* antipolar Pbca phase of HfO2 with 6.25% Ce substitution on the cation sublattice, epitaxial constraint: polar phase (001), biaxial strain +2%, orientation of lowest energy for this phase, 1 SQS, Hf30Ce2O64: PBEsol (remark: not checked against measurements) shortest axis of the pseudocubic unit cell 4.943 Å, intermediate pseudocubic lattice constant 5.146 Å, length of the longest pseudocubic cell edge 5.352 Å
* non-crystalline In–Ga–Zn oxide with [In]:[Ga]:[Zn] = 3:1:1, In atom (bonded to 6 O; 3.57 Å from the defect) at an O vacancy holding two H (charge 0; as two H on metals; the missing O was bonded to 2 In and 2 Zn; nearest metals Zn at 1.9 Å, In at 2.2 Å, Zn at 2.5 Å, In at 2.5 Å and Zn at 3.0 Å): r2SCAN (remark: not checked against measurements; a learned potential made the glass; with the core hole its sign may differ) initial-state contribution to the In 1s binding energy shift from the average over In atoms in the defect-free film 0.17 eV, initial-state In 1s core-level binding energy shift relative to the same atom in the defect-free structure -0.04 eV
* gaseous c-C4F8O⁻, doublet, much stretched, anion of: octafluorotetrahydrofuran: ωB97X-D3(BJ) lowest Hirshfeld partial charge on any F atom -0.46 e, maximum Hirshfeld partial charge among the F atoms -0.08 e, lowest Hirshfeld partial charge on any C atom -0.07 e, maximum Hirshfeld partial charge among the C atoms 0.18 e, Hirshfeld charge on O -0.17 e, minimum Hirshfeld spin population on any F atom 0.00
* non-crystalline In–Ga–Zn oxide with [In]:[Ga]:[Zn] = 5:1:3, 96 O atoms, pristine, quenched model 1: r2SCAN (remark: such values missed their lab check; a learned potential made the glass) ¹⁷O C_Q magnitude averaged over all sites 2.80 MHz, mean abs(C_Q) of ¹⁷O (23 sites, O–metal CN = 3) 4.15 MHz, mean abs(C_Q) of ¹⁷O (73 sites, O–metal CN = 4) 2.37 MHz
* alpha-Al2O3 in R-3c, No. 167, gold incorporated on the aluminum sublattice, q = -2, Au displaced from the lattice site after relaxation: r2SCAN Au off-centering distance d_off 0.69 Å
* gaseous AlH(OMe)2, name: hydridodimethoxoaluminium: ωB97M-V//ωB97X-D3(BJ) (remark: the ion is at best metastable) Al 3p weight in the excess-electron MO of the relaxed anion 50 %, Al 3s weight in the excess-electron MO of the relaxed anion 21 %, O 2p weight in the excess-electron MO of the relaxed anion 9 %, H 1s weight in the excess-electron MO of the relaxed anion 6 %, excess-electron MO fraction outside the free atoms' occupied AO shells (optimized anion) 12 %, excess-electron orbital RMS radius (optimised anion) 2.2 Å
* amorphous HfO2 with a surface OH density of 6.7 nm⁻², Cl atom (bonded to Hf of the surface) of reacted HCl (split into Cl (on Hf) and H (on O)), adsorbed at a surface density of 0.84 × 10¹⁴ per cm²: r2SCAN on r2SCAN+rVV10 geometries (remark: one small patch, and a learned potential made the glass; other products may be lower) ground-state q_Bader(Cl) -0.74 e, atoms-in-molecules (AIM) charge on Cl with the core vacancy present and its charge counted 0.05 e, increase in the adsorbate's Bader electron population with the core hole (an overestimate of the charge transfer) 0.21
* non-crystalline In–Ga–Zn oxide with [In]:[Ga]:[Zn] = 1:3:2, O atom (neighbours Ga at 1.88 Å (which has 3 O), Ga at 1.88 Å (4 O), Zn at 1.96 Å (4 O); 2.75 Å from the defect) at an O vacancy (charge +1; the missing O was bonded to 3 In and 1 Ga; nearest metals Ga at 1.8 Å, In at 2.4 Å, In at 2.5 Å, In at 2.6 Å and Zn at 3.0 Å): LAK on r2SCAN geometries (remark: a learned potential made the glass; this form is never the stable one in HSE06) s-like net spin within the atom's PAW radius 0.008 electrons, p spin population ρp inside the atom's PAW sphere 0.050 electrons
* silicon nitride wet-etch step in which water, aided by H2SO4, cleaves the Si-N bond of the model cluster Si(NH2)3-N(SiH3)2 in aqueous solution, 3 additional explicit water molecules, 1 M preassociated etchant, associative pathway: LC-ωPBE-D3(BJ)/SMD//B3LYP-D4 (remark: this method missed its lab check) TS4 Gibbs energy ΔG referenced to the separate reactants at 25 °C (Si–N bond rupture) -39.1 kJ/mol, G(product complex) − G(separated reactants) at 25 °C -134.7 kJ/mol
* gaseous SiFClBr2, name: dibromochlorofluorosilane: ωB97M-V//ωB97X-D3(BJ) Br 4p character of the orbital vacated on vertical ionization 94 %, Cl 3p character of the orbital vacated on vertical ionization 5 %, hole-orbital RMS radius (vertical ionisation) 2.2 Å
* O vacancy near the interface of HfO2/SiO2 on the Si(001) substrate, 1.1 Å into the amorphous HfO2 from interface 2, the first interface of SiO2 with HfO2, total charge 0, reaction: the O vacancy + H2 → 2 H on its cations: HSE06 (remark: one path at one site in one model; the start was held apart, and is no minimum; the H2 is bound to the site; a doubtful saddle; no saddle lies above both ends; not checked against measurements) forward activation energy 0.00 eV
* O at an interstitial site in amorphous In-Zn oxide (In:Zn = 1:5 at. ratio), where, in charge state 0, a peroxide bond joins an O lying 2.05 Å from Zn and 2.39 Å from In to an O lying 2.03 and 2.22 Å from two Zn atoms: r2SCAN (remark: a learned potential made the glass; not checked against measurements, and a related check on crystals missed; a single hole may be bound too weakly; one site in one model) (−/0) thermodynamic transition level below the conduction band edge -0.07 eV, (2−/−) thermodynamic transition level below the conduction band edge 0.62 eV, (−/0) thermodynamic transition level above the valence band edge 0.88 eV, (2−/−) thermodynamic transition level above the valence band edge 0.19 eV
* PtSi in Pnma, No. 62, jump of one host Si atom into a neighboring Si vacancy, jump distance 2.86 Å, fractional displacement (-0.36, -0.5, -0.17): RPBE + a wind-force scattering model (remark: the same calculation in r2SCAN missed its lab check; the crystal distorts easily, so it may depend on the cell; its sign is often wrong in transition metals) electron-wind parameter K = ρZ_wind for I ∥ jump vector, counted negative when the wind drives the atom along the electron flow -77 uOhm cm
* CH2N adsorbed on Al-terminated γ-TiAl(110): rev-vdW-DF2 (remark: this method missed its lab check) formation energy taking CH4(g), NH3(g) and H2(g) as reference states 0.30 eV
* breaking of the germanium-hydrogen bond in Ge(SiH3)3-H (a molecular model of SiGe) by the F⁻ ion in water, with 3 extra water molecules treated explicitly, 1 mol L⁻¹ etchant, direct pathway involving no adduct: r2SCAN-D4/SMD//B3LYP-D4 (remark: this method missed its lab check; the change with temperature is unreliable; a lower path may exist; ωB97M-V's barriers for Ge and SiGe are far above those from measured etch rates) log10 of the reaction rate per bond in 1/s from the Eyring equation at 80 °C with 1 M etchant -15.1
* an isolated pair of neutral K and Pb atoms, lowest electronic state found, relative to the separate atoms: scalar-relativistic r2SCAN (remark: not checked against measurements; lacks spin-orbit coupling, which matters here) interaction potential at an internuclear distance of 2.8 Å -1.074 eV
* 4H-SiC(0001), with one OH on each top Si atom, F atom (bonded to B) of intact adsorbed BF3, coverage 1.02 per nm²: r2SCAN ΔSCF on r2SCAN+rVV10 geometries (remark: not checked against measurements; an idealized termination) F 1s binding energy shift relative to F bonded to B in gas-phase BF3 -3.81 eV, F 1s initial-state shift vs. B-bound F in BF3(g) -2.19 eV, final-state contribution to the F 1s core-level shift relative to F bonded to B in gas-phase BF3 -1.62 eV
* gaseous Lu(OEt)3: PBE0-D3(BJ) total dipole moment 0.19 D, HOMO energy, E_HOMO -7.04 eV, calculated H-L gap 5.52 eV, zero-point vibrational energy (ZPVE) 547.0 kJ/mol, standard molar entropy at 298 K 565 J/(mol K), harmonic frequency of the strongest IR band 1206 cm-1
* TiSi2 in Fddd, (131) surface, outer planes as cut: TiSi2/TiSi2/TiSi2/TiSi2 at depths of 0.0/0.6/2.3/2.9 Å, axes: 4.8 × 8.3 × 8.5 Å: RPBE//rev-vdW-DF2 (remark: not checked against measurements) workfunction 4.04 eV; vs lab value: TiSi2 (Fddd): work function = 4.53 eV (photoemission in ultrahigh vacuum)
* free pair of neutral rubidium and molybdenum atoms, lowest electronic state found, relative to the separated-atom limit: scalar-relativistic PBE0 (remark: not checked against measurements; the basis may hold a barely bound electron too tightly) interaction potential at an internuclear distance of 0.35 Å 6431.0 eV
* clean TiN (100) facet, bis(ethylcyclopentadienyl)ruthenium adsorbed on a full inhibitor layer of hexamethyldisilazane (bound by SiMe3(NHSiMe3) → Si2C6H18N* + ½ H2; 1.7 per nm²), 1.78 nm² supercell, gas pressure 10 Pa: transition-state theory on optB88-vdW//r2SCAN+rVV10 (remark: not checked against measurements; its electronic state is in doubt; with estimated vibrations) lg θeq for molecular adsorption at 250 °C, with no reactions considered -3.2
* SiH(GeH3)2-H + HO2⁻ reaction (Si-H oxidation in water, cluster model of SiGe), with 3 extra water molecules treated explicitly, 1 mol L⁻¹ etchant, oxidation via a multistep mechanism: ωB97M-V/C-PCM//B3LYP-D4 (remark: this method missed its lab check; the change with temperature is unreliable) log10 of the reaction rate per bond in 1/s from the Eyring equation at 80 °C with 1 M etchant -0.2
* H at an interstitial site in amorphous Ga-Zn oxide (Ga:Zn = 1:2 at. ratio), N = 156 atoms, sample 1: r2SCAN (remark: a learned potential made the glass; not checked against measurements) average energy across every O site relative to the most stable form found, +1 charge state 0.66 eV, standard deviation of the energy distribution over all O sites, +1 charge state 0.37 eV
* elementary step CH2CH* → CH2* + CH* on θ-CuAl2(001) with Al termination: rev-vdW-DF2 (remark: not checked against measurements) ΔE_rxn (species adsorbed separately) -0.34 eV
* gas-phase dissociative ionization e⁻ + AlCl(OiPr) → Al(OiPr) + Cl⁺ + 2 e⁻: B2GP-PLYP-D3(BJ)//ωB97X-D3(BJ) (remark: not checked against measurements) 0 K thermochemical threshold energy 15.86 eV
* the reaction cyclo[C(CHCH2)CCHCHCH]* + O* → cyclo[C(CHCH2)CCCHCH]* + OH* on Ru(10-15): rev-vdW-DF2 (remark: this method missed its lab check; the barrier may be too low, as DFT didn't follow the whole path) E_act vs. separately adsorbed reactants 1.70 eV
* gaseous Ta(NtBu)H3, name: (tert-butylimido)trihydridotantalum: CCSD(T)//ωB97X-D3(BJ) (remark: not checked against measurements) ionisation energy (vertical) 9.83 eV, IP_ad (cation rearranges during geometry optimization) 8.28 eV, VEA 0.44 eV, EA_ad 0.76 eV, vertical electron detachment energy of the anion 1.03 eV
* wurtzite AlN doped with 33.3% In on the cation sites, (0001) film, equibiaxial strain -1%, one SQS realization, cell contents Al32In16N48: LDA (remark: the same calculation in r2SCAN+rVV10 missed its lab check) high-frequency dielectric constant perpendicular to the c axis 5.29, extraordinary component of the high-frequency dielectric tensor, E ∥ c 5.58
* bare Mo(110), MoOCl4 adsorbed on a full inhibitor layer of ethanol (bound by EtOH → C2H5O* + ½ H2; 5.9 per nm²), less one molecule per cell,, 1.54 nm² cell: transition-state theory on optB88-vdW//r2SCAN+rVV10 (remark: not checked against measurements; the adsorbed precursor is ionized, so this holds only at about one per cell; the reference layer relaxed to a lower form; with estimated vibrations) activation energy of non-dissociative desorption at 400 °C (Arrhenius) 2.58 eV, log10 of the rate constant for non-dissociative desorption in s⁻¹ at 250 °C -8.3, log10 of the rate constant for non-dissociative desorption in s⁻¹ at 400 °C -2.7, log10 of the rate constant for non-dissociative desorption in s⁻¹ at 550 °C 0.8
* clean Cu(111), inhibitor layer of hexanethiol (bound by HexSH → C6H13S* + ½ H2), A = 1.48 nm², θ = 0.7 molecules nm⁻²: r2SCAN+rVV10 mean S–Cu bond distance between adsorbate and surface 2.26 Å, mean Q_Bader of a molecule's largest adsorbed fragment -0.40 e, change in the cell's dipole moment from the uninhibited surface (positive if its positive end points outward) 0.59 e Å
* cleavage of the Si-N bond in Si(NH2)3-N(SiH3)2 (Si3N4 cluster model) by aqueous HF in the presence of H3PO4, 3 additional explicit water molecules, 1 M preassociated etchant, associative pathway: PBE0-D3(BJ)/SMD//B3LYP-D4 (remark: this method missed its lab check; the change with temperature is unreliable; probably overstates the barrier, as another protonated group would leave first; ωB97M-V's Si-N barriers are far below those from measured etch rates) log₁₀(k_TST/s⁻¹) per bond (80 °C, [preassociated etchant] = 1 M) -5.4, log₁₀(k_TST/s⁻¹) per bond (160 °C, [preassociated etchant] = 1 M) -1.9
* crystalline SiO2 in the α-cristobalite form, (101) face, with 4.9 F atoms/nm², etch step (*O)2SiF2 + H(g) → (*O)SiHF2 + *O• (H• breaking the Si-O back bond, from the Si side; once the site has reacted with 1 HF), cell area 1.63 nm²: HSE06-D3(BJ)//r2SCAN+rVV10 with a CCSD(T) cluster correction (remark: not checked against measurements; other bonds change too) energy of the product relative to the separated reactants 1.96 eV